copper monosulfide in P6$_3$mc, #186 was studied in PBE, where its density of states within about 0.2 eV of the Fermi level equals 0.855 states/eV per atom. CoFe intermetallic in R$\bar{3}$m, #166 was studied in PBEsol (remark: doubtful), where its density of states within about 0.2 eV of the Fermi level equals 1.148 states/eV per atom and its spin polarisation near the Fermi level equals -47.66 %. Within LDA, SnTeO$_4$ in Cmmm, #65 (remark: doubtful: it includes the strain energy of another functional's geometry) is found to have a formation energy of -1.55 eV per atom. Au5HI4 in I4/mmm was studied in r2SCAN+D3(BJ), where its calculated smallest direct gap equals 0.295 eV. Within PBE, the titanium niobium nitride TiNbN$_2$ in P4/mmm, #123 (-1% [110] uniaxial strain) is found to have a volume of 10.1 Å³ per atom. Within PET-MAD-S 1.6 (machine-learned potential), NbW$_2$Mo$_3$ intermetallic in C2/m, #12 (biaxially strained by +0.8% in the (010) plane) is found to have a volume of 16.3 Å³ per atom. the ruthenium palladium silicide RuPdSi$_4$ in R$\bar{3}$m, #166 (biaxially strained by +1% in the (0001) plane) was studied in PBE, where its strain normal to the (0001) plane equals -1.424 %. the lanthanum lutetium aluminum oxide LaLuAl$_2$O$_6$ in P$\bar{3}$m1, #164 was studied in MACE-MPA-0 (machine-learned potential), where its elastic constant C44 equals 120.3 GPa, its Poisson's ratio (Hill average) equals 0.324, its longitudinal speed of sound in a polycrystal equals 6.119 km/s, its transverse speed of sound in a polycrystal equals 3.123 km/s and its elastic Debye temperature equals 449.1 K. Measurements on PdCu3 (P4/mmm) find a volume of 12.50 Å³/atom (diffraction). Within PBEsol, PdCu3 in Pmmm is found to have a volume of 12.2 Å³ per atom. Within PBE, VZn$_3$ intermetallic in Pm$\bar{3}$m, #221 is found to have an elastic constant C44 of 102.2 GPa, a Poisson's ratio (Hill average) of 0.249, a longitudinal speed of sound in a polycrystal of 5.504 km/s, a transverse speed of sound in a polycrystal of 3.181 km/s and an elastic Debye temperature of 437.3 K. the strontium aluminum zirconium oxide SrAl$_2$ZrO$_6$ in P4/mmm, #123 was studied in HSE06, where its calculated band gap equals 3.10 eV. nickel(II) hexafluoroantimonate in I$\bar{4}$2d, #122 was studied in PBE+U, where its volume equals 16.1 Å³ per atom.